Compound & Symmetry & System & Functional & Remark & Result & measured \\
\hline
TlF & Fm$\bar{3}$m, cubic & - & r2SCAN+rVV10 & - & volume 20.9 Å^3/atom & TlF (Pma2): volume = 21.63 Å³/atom (diffraction) \\
ScAuZn$_{2}$ & F$\bar{4}$3m, cubic & - & PBEsol & - & net magnetic moment μ 0.00 μB per atom & - \\
TlScTe$_{2}$ & P6$_{3}$/mmc, hexagonal & - & r2SCAN & - & theoretical density 6.49 g/cm3; formation energy with respect to competing phases 19 meV per atom; cohesive energy per atom 3.73 eV/atom & - \\
SrGaAl & Pnma, orthorhombic & - & r2SCAN, from the optical spectrum & - & Drude plasma frequency 2.19 eV & - \\
Ba$_{2}$NbN$_{3}$ & Cmc2$_{1}$, orthorhombic & - & r2SCAN+rVV10 & - & calculated minimum vertical gap between the valence and conduction bands 1.09 eV & - \\
Na$_{3}$Tl$_{2}$ & R$\bar{3}$m, rhombohedral & - & PBEsol & - & bulk resistivity at room temperature 37.5 μΩ cm & - \\
B2 PdBe & Pm$\bar{3}$m, cubic & - & isotropic Eliashberg theory in PBEsol & - & superconducting T$_{c}$ within the isotropic approximation to Eliashberg theory 0.7 K & - \\
SrZn$_{2}$Ga$_{2}$ & I4/mmm, tetragonal & - & r2SCAN, from the optical spectrum & - & Drude plasma frequency 6.06 eV & - \\
NaNbO$_{2}$ & P6$_{3}$/mmc, hexagonal & - & HSE06 & - & calculated minimum vertical gap between the valence and conduction bands 2.39 eV & - \\
AgNbO$_{3}$ & Pmc2$_{1}$, orthorhombic & - & HSE06 & - & calculated minimum vertical gap between the valence and conduction bands 3.41 eV & AgNbO3 (Pbcm): optical gap = 2.8 eV (roughly, at an unstated temperature, by optical absorption, on a polycrystal) \\
K$_{2}$Ge$_{3}$O$_{7}$ & P$\bar{4}$2$_{1}$m, tetragonal & gap: G0W0 & the Bethe-Salpeter equation (on r2SCAN's bands) & - & S$_{1}$ exciton binding energy (BSE) 1.012 eV; splitting between the lowest singlet and the lowest bright exciton 0.000 meV; splitting between the lowest singlet and the first non-dark singlet 0.000 meV; first bright exciton's total oscillator strength 0.41 per nm³; first bright exciton's oscillator strength in its most strongly absorbed polarisation 0.6 per nm³; exciton singlet–triplet splitting 262.4 meV & - \\
SrGa$_{2}$O$_{4}$ & P2$_{1}$, monoclinic & - & r2SCAN & - & volume 14.5 Å^3/atom & SrGa2O4 (P21/c): volume = 14.42 Å³/atom (diffraction) \\
NaGeBr3 & Cc & - & HSE06 & - & calculated minimum vertical gap between the valence and conduction bands 2.83 eV & - \\
Mn2SeS & P4/nmm & - & r2SCAN & - & conduction-band effective mass 1.51 mₑ & - \\
Sn$_{6}$As$_{2}$P$_{3}$S & Cmmm, orthorhombic & - & r2SCAN & - & formation energy -0.06 eV/atom & - \\
2H-WSeS & - & - & r2SCAN & - & conduction-band effective mass 0.53 mₑ & - \\
TlTaBr$_{6}$ & C2/c, monoclinic & - & r2SCAN, of the electrons alone, at long wavelengths & - & birefringence Δn 0.118; optical refractive index 2.237 & - \\
B$_{2}$SO$_{6}$ & Ibam, orthorhombic & - & r2SCAN+rVV10 & - & net magnetic moment μ 0.00 μB per atom & - \\
LaRhO3 & Pnma & - & HSE06 & - & calculated bandgap energy 2.13 eV & band gap = 1.35 eV \\
NaSnAs & P6$_{3}$mc, hexagonal & - & r2SCAN+rVV10 & - & calculated minimum vertical gap between the valence and conduction bands 0.87 eV & smallest direct gap = 0.76 eV (powder, diffuse reflectance) \\
Mg$_{2}$ZnPN & P4/mmm, tetragonal & - & a calculation of effective masses (r2SCAN on HSE06's structure, without spin-orbit coupling) & - & energy separation between the VBM and the opposite-spin valence band edge 0.00 eV; larger of the average electron and hole effective masses in r2SCAN 0.37 mₑ & - \\
CaBeGa & P-6m2 & - & PBEsol & - & formation energy -0.17 eV/atom & - \\
LiV$_{2}$ReO$_{9}$ & P$\bar{3}$m1, trigonal & - & r2SCAN & without LO-TO splitting & maximum zone-center phonon frequency (no LO-TO splitting) 1090 cm^-1 & - \\
CaHfS3 & Pnma & - & r2SCAN & - & volume 21.9 Å^3/atom & - \\